r²SCAN predicts that Mg1 Pd3 (P6₃/mmc) has a bulk modulus of 141 GPa.

r²SCAN predicts that Ag3 B2 (P3̄) has a net moment of 0.00 μB/atom.

r²SCAN predicts that Sr2Be3Sc2B2O11 (I-4m2) has a net moment of 0.00 μB/atom.

r²SCAN predicts that Ni2 Pt7 (P3̄1m) has a bulk modulus of 247 GPa.

r²SCAN gives Ta4O5 (P42/nmc) a volume of 11.8 Å³/atom.

r²SCAN+rVV10 gives F8 Ge1 Ir1 (P1̄) a volume of 11.8 Å³/atom.

As measured, LiYF4 (I41/a) has a shear modulus of 32 GPa and a Young's modulus of 75 GPa. r²SCAN gives scheelite LiYF₄ a shear modulus of 34 GPa and a Young's modulus of 90 GPa.

In the lab, C1 Ga2 Mo2 (P63/mmc) shows a bulk modulus of 139 GPa (synchrotron X-ray diffraction in a diamond anvil cell). r²SCAN gives C1 Ga2 Mo2 (P6₃/mmc) a bulk modulus of 166 GPa.

r²SCAN+rVV10 predicts that As4 Pt1 Si2 (R3) has an energy of formation of -0.30 eV/atom.

r²SCAN+rVV10 gives Be1 Ga2 Te2 (I4̄m2) a volume of 24.5 Å³/atom.

r²SCAN+rVV10 predicts that As3 Mn7 (I4/mmm) has a volume of 14.5 Å³/atom.

GGA-PBEsol gives B1 In2 (C2) a net moment of 0.00 μB/atom.

r²SCAN gives B4 Co1 V1 (R3̄m) an energy of formation of -0.41 eV/atom.

HSE gives Al1 O6 Rh3 (R3) a computed band gap of 3.11 eV.

r²SCAN+rVV10 predicts that Rh5As4P (P21/c) has a density of 8.12 g/cm³, an energy above competing phases of 291 meV/atom, a cohesive energy of 4.84 eV/atom and a states at Fermi level of 0.32 per eV per atom.

r²SCANh gives V2SiO4 (Fd-3m) a net moment of 0.00 μB/atom.

r²SCAN predicts that Fe1 Ir1 Pt1 Te5 (P3m1) has a density of 8.35 g/cm³, an energy above competing phases of 71 meV/atom, a cohesive energy of 3.87 eV/atom and a states at Fermi level of 0.21 per eV per atom.

r²SCAN gives RuCu3Si3 (P21/m) a volume of 12.2 Å³/atom.

r²SCAN predicts that Sr2LaGaS5 (Pnma) has a net moment of 0.00 μB/atom.

r²SCAN+rVV10 predicts that MgMnTa2Se6 (P1) (remark: the magnetic order is undecided) has a net moment of 0.21 μB/atom.

r²SCAN gives InNbO4 (Pnc2) a computed least direct gap of 3.86 eV.

r²SCAN+U+rVV10 gives C1 F7 Ti1 (I4/mmm) an energy of formation of -2.62 eV/atom.

r²SCAN+rVV10 gives Mo1 O4 Sn2 (P2₁/c) a volume of 15.8 Å³/atom.

r²SCAN gives Co1 Cu1 Na1 Se2 (P3m1) a bulk modulus of 45 GPa.

r²SCAN predicts that SmScRu2Si2 (Pmn21) has a shear modulus of 54 GPa and a Young's modulus of 143 GPa.

LAK gives Al1 Be2 P5 (I4̄) a computed band gap of 1.55 eV.

r²SCAN predicts that As1 Cd1 Cs4 Sb1 (101̄1) (R3m) has a surface energy of 0.15 J/m2.

r²SCAN+rVV10 gives Hg3 Pd4 Te2 (P4̄m2) a net moment of 0.00 μB/atom.

r²SCAN predicts that NaRuO(PO4) (C2/c) has an energy of formation of -1.95 eV/atom.

r²SCAN+rVV10 predicts that the (001) surface of K3TiMn2Sb3Te (Cm) (remark: may be polar) has a surface energy of 0.25 J/m2.

r²SCAN+rVV10 predicts that the (001) surface of BaCrAs (P4/nmm) has a work function of 2.12 eV.

r²SCAN predicts that Cu2 Nb1 O3 (P2/c) (remark: the magnetic order is undecided) has a largest atomic moment of 0.62 μB, a magnetisation of 0.04 T, a size of the spin polarisation at Fermi level of 49 % and a lead of parallel spins over the best other order of 0.0 meV per magnetic atom.